First-principles data

PBEsol+SOC gives CrRbCs2F6 [Fm-3m] a net magnetic moment of 0.30 μB per atom.

GGA-PBEsol predicts that Pb4Au4YLa3 [C2/m] (on the lattice of La3YAu4Ge4) has a density of states within about 0.4 eV of the Fermi level of 0.527 states/eV per atom.

BLYP predicts that hcp Ru [P63/mmc] has a volume of 14.4 Å³ per atom. Measurements on it find a volume of 13.57 Å³/atom (diffraction).

Stillinger-Weber (force field) predicts that Zn6Cd2S5Te3 [P3m1] has a shear modulus (Hill average) of 33.87 GPa, a Young's modulus (Hill average) of 90.25 GPa, an elastic constant C11 of 158.1 GPa, an elastic constant C12 of 76.57 GPa, an elastic constant C13 of 60.67 GPa and an elastic constant C33 of 112.1 GPa.